{"formula": "B2 iron monosilicide", "case": "at 12 GPa", "xc": "DFT (PBEsol)", "incompressibility [GPa]": 314, "measured": "FeSi (Pm-3m): bulk modulus 225 GPa (powder, experimental equation of state to 67 GPa)"}
{"formula": "ScNb2Zn", "sg": "P4/mmm", "xc": "PET-OMat-S (machine-learned potential)", "enthalpy of formation [eV per atom]": 0.0}
{"formula": "Mo4C", "sg": "I41/amd", "xc": "PET-OMat-S (machine-learned potential)", "enthalpy of formation [eV per atom]": 0.2}
{"formula": "NiPt5Fe2", "sg": "I4/mmm", "xc": "PET-OMat-S (machine-learned potential)", "VRH shear modulus G [GPa]": 92.90, "aggregate Young's modulus Y (VRH) [GPa]": 232.8, "highest Γ-point phonon frequency of the simulation cell [cm-1]": 216.1, "E_mix (ref. Ni3Fe and Pt3Fe, both Pm-3m) [meV per atom]": -16.60, "Poisson's ratio ν_H in the Hill approximation": 0.253, "longitudinal sound velocity v_l (polycrystalline) [km s⁻¹]": 4.114}
{"formula": "monoclinic CaLaAgTe3", "sg": "P21/m, #11", "xc": "DFT (PBEsol)", "frequency of the lowest Γ-point optical mode (negative values denote imaginary frequencies) [cm-1]": 35.74}
{"formula": "rhombohedral PbSnSSe", "sg": "R3m, #160", "xc": "DFT (r2SCAN)", "volume per atom [Å³/atom]": 27}
{"formula": "ZnSe", "sg": "Fm-3m", "xc": "DFT (PBEsol)", "average DOS within approximately ±0.2 eV of the Fermi level [states/eV per atom]": 0.353, "average electron speed at the Fermi level [10⁵ m/s]": 4.910}
{"formula": "rhombohedral AlTe (aluminium monotelluride)", "sg": "R-3m, #166", "case": "(0001) biaxial strain, ε_∥ = +1.5%, ε_⊥ = 0", "xc": "r²SCAN+D3(BJ)", "calculated E_g (direct) [eV]": 1.688}
{"formula": "rhombohedral Pb4SnS4Se", "sg": "R3m, #160", "xc": "DD-RSH-CAM+SOC", "remark": "doubtful: the gap is so narrow that the bands may be crossed or inverted", "calculated bandgap [eV]": 0.1}
{"formula": "tetragonal RuIrGeSi", "sg": "P4mm, #99", "xc": "PET-OMat-S (machine-learned potential)", "enthalpy of formation [eV per atom]": -0.3}
{"formula": "Hf2AuB2", "sg": "Cmmm", "xc": "rev-vdW-DF2", "calculated bandgap [eV]": 0.0}
{"formula": "monoclinic TaNb2Mo3Al2", "sg": "C2, #5", "xc": "N12", "volume per atom [Å³/atom]": 16}
{"formula": "K2SrCdBiSb", "sg": "I212121", "xc": "DFT (PBEsol)", "enthalpy of formation [eV per atom]": -0.6}
{"formula": "tetragonal Rh2CoAl3", "sg": "P4/mmm, #123", "xc": "hybrid DFT (HSE06)", "calculated bandgap [eV]": 0.0}
{"formula": "Be6S5O", "sg": "P31m", "case": "+0.8% biaxial strain in the (0001) plane", "xc": "r²SCAN+D3(BJ)", "frequency of the lowest Γ-point optical mode (negative values denote imaginary frequencies) [cm-1]": 182.5, "average high-frequency dielectric constant": 4.878, "n_∞ (orientational average)": 2.209, "optical birefringence (extraordinary minus ordinary)": 0.016}
{"formula": "Sc3Ag2Zn", "sg": "P4/mmm", "xc": "hybrid DFT (HSE06)", "second-order elastic constant C33 [GPa]": 105.7, "second-order elastic constant C44 [GPa]": 58.36, "Poisson's ratio ν_H in the Hill approximation": 0.288, "longitudinal sound velocity v_l (polycrystalline) [km s⁻¹]": 4.835, "S-wave velocity of the polycrystalline material [km s⁻¹]": 2.638, "elastic-constant Debye temperature T_D [K]": 324.0}